DFT results

compound & space group & case & experiment & theory & result \\
\hline
orthorhombic W$_2$Mo & Fmmm & - & - & DFT (r2SCAN) & length of lattice vector a 3.166 Å; b 4.481 Å; unit cell dimension c 13.43 Å; ρ 16.16 g/cc; mean nearest-neighbor separation 2.740 Å; average distance between W and its 8 nearest neighbours 2.743 Å \\
LaRu2Si2 & I4/mmm & - & a = 4.22, c = 9.951 Å (diffraction) & DFT-PBE & length of lattice vector a 4.240 Å; unit cell dimension c 9.979 Å \\
hexagonal TaMoC$_2$ & P$\bar{6}$m2 & Nb at the Ta position (Nb$_{Ta}$), doped with 25% niobium & - & DFT (r2SCAN) & length of lattice vector a 2.973 Å; unit cell dimension c 5.695 Å; average bond length at the dopant site (6 nearest neighbors) 2.274 Å; relative change in mean atomic volume 0.097 % \\
orthorhombic Ta$_2$NbGe$_6$ & C222 & Si at the Ge position (Si$_{Ge}$) (next to 5 Ge, 3 Nb and 2 Ta), doped with 4.17% silicon & - & DFT-PBEsol & length of lattice vector a 4.933 Å; b 8.546 Å; unit cell dimension c 6.738 Å; average bond length at the dopant site (10 nearest neighbors) 2.750 Å; relative change in mean atomic volume -0.349 % \\